{"formula": "Pd2InS3", "sg": "P-3m1", "xc": "DFT (PBEsol)", "DOS within ~0.4 eV of E_F [states/eV per atom]": 0.425}
{"formula": "Cd1 Cu2 S3 Se1 Si1", "sg": "Cm", "case": "point defect Cl_S (site 1 of 2), substituted fraction x = 1/12", "xc": "DFT-LDA", "remark": "doubtful: it includes the strain energy of another functional's geometry", "energy of substitution [eV]": 1.5}
{"formula": "monoclinic Y2O3", "sg": "C2/m", "observed": "a = 13.892, b = 3.494, c = 8.614 Å (synchrotron powder XRD, on the paper's own axes)", "xc": "r2SCAN meta-GGA", "lattice constant a [Å]": 13.95, "lattice constant b [Å]": 3.490, "c [Å]": 8.614, "∠(a, c) of the conventional cell [°]": 100.2}
{"formula": "ordered Cs1.5Li1.5As", "sg": "R-3m", "case": "point defect Sn_As, substituted fraction x = 1/8", "xc": "DFT (PBEsol)", "total magnetization of the cell [μB]": 1, "maximum site-projected spin moment [μB]": 0.252}
{"formula": "Co3 Fe13", "sg": "P4/mmm", "xc": "r²SCAN+rVV10", "ΔE_f [eV atom⁻¹]": -0.1}
{"formula": "TiSiO4", "sg": "F-43m", "case": "V substituting for Si, 1 in 4", "xc": "r2SCAN meta-GGA", "remark": "doubtful", "energy of substitution [eV]": 1.9}
{"formula": "Cs1 S2 V1", "sg": "C2/c", "xc": "r2SCAN meta-GGA", "ΔE_f [eV atom⁻¹]": -1.4}
{"formula": "V4WRu", "sg": "P4/mmm", "case": "(101) surface, 11.3 Å film", "xc": "r2SCAN meta-GGA", "mean nearest-neighbor separation [Å]": 2.511, "extent of the slab's atomic coordinates along the surface normal [Å]": 10.11, "minimum atomic pair distance r_min [Å]": 2.429}